trigonal CaMn2PAs (P3m1) by PBEsol → atomic volume 18.2 Å3/atom
trigonal Ge2SbGaTe5 (P3m1), -3% equibiaxial strain in (0001) by rev-vdW-DF2 → atomic volume 27.5 Å3/atom
cubic NiPtCu6 (Fm-3m) by vdW-DF-cx → atomic volume 11.8 Å3/atom
orthorhombic InAlPSb (Pmm2), +2% equibiaxial strain in (001) by PBE → atomic volume 28.3 Å3/atom
AgO4I (I-42m), -0.5% biaxial strain in the (001) plane by vdW-DF-C09 → atomic volume 15.3 Å3/atom [lab value: unstrained AgO4I (I41/a): volume = 14.51 Å³/atom (diffraction)]
famatinite-type Cu3AsSe4, -1% equibiaxial strain in (001) by PET-OMat-S (machine-learned potential) → atomic volume 21.9 Å3/atom
monoclinic GST (Ge2Sb2Te5) (Cm) by PBEsol → atomic volume 29.8 Å3/atom
tetragonal SrSc2ZrO6 (I-42m) by PBEsol → atomic volume 12.3 Å3/atom
SnReS2Se2 (P3m1) by rev-vdW-DF2 → atomic volume 21.5 Å3/atom
Sc3In2AlN6 (P3m1) by PET-OMAD-S (machine-learned potential) → atomic volume 11.1 Å3/atom
tetragonal Na4SrSe2I2 (P4/mmm) by PET-OMat-S (machine-learned potential) → atomic volume 36.4 Å3/atom
NiSi2 (Fm-3m), -2% uniaxial strain along [111] by PET-OMAD-S (machine-learned potential) → atomic volume 13.0 Å3/atom [lab value: unstrained NiSi2 (Fm-3m): volume = 13.17 Å³/atom (diffraction)]
rhombohedral Fe3InO6 (R3) by PBE → atomic volume 10.9 Å3/atom
cristobalite-type boron arsenate (I-4) by PBE → atomic volume 12.1 Å3/atom [lab value: volume = 11.26 Å³/atom (diffraction)]
cubic CuZnH3 (Pm-3m), at 3 GPa by PET-OMat-S (machine-learned potential) → atomic volume 8.4 Å3/atom
monoclinic ScAl3N4 (Pm) by PET-OMat-S (machine-learned potential) → atomic volume 11.6 Å3/atom